Computed values

mBJ predicts that Cs2Sr2PAs (P4mm) (-2.25% biaxial strain in the (001) plane) has a calculated band gap of 2.41 eV.
HSE12 predicts that intermetallic Zr3TaSn2 (P-3m1) has a calculated band gap of 0.00 eV.
hybrid DFT (HSE06) gives Cd3Zn3Se5Te (P3m1) (+0.8% biaxial strain in the (0001) plane) a calculated band gap of 1.37 eV.
TM gives intermetallic PdAu2 (C2/m) (-3.6% uniaxial strain along [010], other dimensions held) a calculated band gap of 0.00 eV.
DFT (PBEsol) gives SiGe3C (Imm2) a calculated band gap of 0.00 eV.
evGW0@PBEsol gives BaSbAsO6 (P-31m) a calculated band gap of 5.36 eV.
vdW-DF3-opt2 predicts that BaZnBiH (P3m1) (on the lattice of SrZnBiH) has a calculated band gap of 0.61 eV.
hybrid DFT (HSE06) gives Ag2Bi2ZrO4Se2 (I4/mmm) a calculated band gap of 1.36 eV.
LDA (VWN) predicts that the nickel iridium silicide NiIr2Si2 (P-3m1) has a calculated band gap of 0.00 eV.
DFT (r2SCAN) gives L10 NiFe (P4/mmm) (+1.5% uniaxial strain along [100]) (remark: not the ground state) a calculated band gap of 0.00 eV.
DFT (PBEsol) predicts that intermetallic Sr3Tl (P4/mmm) (on the lattice of Sr3Al) has a calculated band gap of 0.00 eV.
GW (G₀W₀@r²SCAN) predicts that stannite Cu2HgSiTe4 (at 4 GPa) has a calculated band gap of 0.76 eV.
B1WC gives C6H16O4P2 (P-1) (at 8 GPa) a calculated band gap of 4.24 eV.
M11-L predicts that C6H8O5 (P2/c) (at 3 GPa) has a calculated band gap of 2.76 eV.
DFT (r2SCAN) gives La2Ir3NiP4 (P-4m2) (+2.4% shear strain between [110] and [001]) a calculated band gap of 0.00 eV.
evGW0@r²SCAN predicts that Ga8TeSe4S3 (P3m1) (-1.6% biaxial strain in the (0001) plane) has a calculated band gap of 1.20 eV.
hybrid DFT (HSE06) gives the indium gallium gold phosphide InGa2AuP4 (P-42m) a calculated band gap of 0.00 eV.
HSE06+D3 gives In3GaTeSe2S (Pm) a calculated band gap of 1.39 eV.
BLYP predicts that Zn3Se2Te (P3m1) has a calculated band gap of 0.43 eV.
DFT (r2SCAN) predicts that the gold cadmium indium selenide AuCd2InSe4 (Cm) has a calculated band gap of 0.00 eV.
revTPSS gives the indium gallium magnesium oxide InGaMgO4 (R3m) (-1.6% biaxial strain in the (0001) plane) a calculated band gap of 2.14 eV.
hybrid DFT (HSE06) predicts that α-tellurium(IV) oxide (P4_12_12) (+1% biaxial strain in the (001) plane) has a calculated band gap of 4.09 eV. As measured, unstrained TeO2 (P41212) has a band gap of 3.58 eV (powder, 295 K, diffuse reflectance).
GLLB-SC predicts that alpha-krypton(II) fluoride (I4/mmm) (at 1.5 GPa) has a calculated band gap of 5.57 eV.
hybrid DFT (HSE06) predicts that CoSi2 (Pnnm) has a calculated band gap of 0.00 eV.